DFT results

According to r²SCAN, hexagonal SrHOI (space group #186) (-3% biaxial strain parallel to (0001)) (remark: without LO-TO splitting) has a highest zone-center phonon of 3712 cm-1.
At the r²SCAN level, tetragonal CaCu2SiAs (space group #107) shows a formation energy of -0.54 eV/atom.
In experiments on unstrained RuSi (P213), the band gap is 0.26 eV (electrical transport). At the LDA (VWN) level, FeSi-type ruthenium monosilicide (space group #198) (uniaxial strain ε = -1% along [110]) shows a calculated smallest direct gap of 0.312 eV.
According to GAM, In5GaAs2Sb4 (space group C2) has a formation energy of -0.08 eV/atom.
In experiments on CdSe (P63mc), the band gap is 1.7 eV (hexagonal). At the r²SCAN0 level, wurtzite CdSe (space group P63mc) shows a calculated band gap of 2.49 eV.
Experiment gives GaSe (hexagonal layered) a smallest direct gap of 2.2 eV. According to HSE06+D3(BJ), gamma′-gallium monoselenide has a calculated smallest direct gap of 1.690 eV.
According to HSE06, tetragonal Y2SnMoO8 (space group #82) has a calculated band gap of 4.16 eV.
According to r²SCAN, tetragonal MgZnY4Sc2N2 (space group #139) has a density of 4.490 g/cm³, a mean distance to the nearest neighbour of 2.506 Å, a lattice constant a of 6.901 Å, a lattice constant c of 8.748 Å, a mean distance from Mg to its 12 nearest neighbours of 3.334 Å and a mean distance from Zn to its 12 nearest neighbours of 3.334 Å.